Calculated properties

crystal; symmetry; case; theory; result; measured
Y₂GaS; Cmcm; -; r²SCAN; V/N 22.5 Å^3/atom; -
pseudocubic Si₃P₄; P-43m; -; r²SCAN; calculated band gap E_g 0.61 eV; -
BiCuW₂O₈; C2/m; (11-1)-oriented surface; r2SCAN+rVV10; ionisation energy 6.34 eV; -
chalcopyrite cadmium tin arsenide; -; -; HSE06+D3; calculated band gap E_g 0.43 eV; band gap 0.26 eV
K₂TeSe₂; Cmc2₁; -; r2SCAN+rVV10; "shear modulus of elasticity 13 GPa; E 32 GPa"; -
MgZn₁₅Be₁₆Te₃₂; I-4m2; (211)-oriented surface; r²SCAN; specific surface energy 0.53 J/m^2; -
Mg₇Pd₂Ga₂; C2/m; (401)-oriented surface; r²SCAN; WF 3.87 eV; -
Pb₂MgTeO₆; C2/m; -; r2SCAN+U; density 8.61 g/cm3; -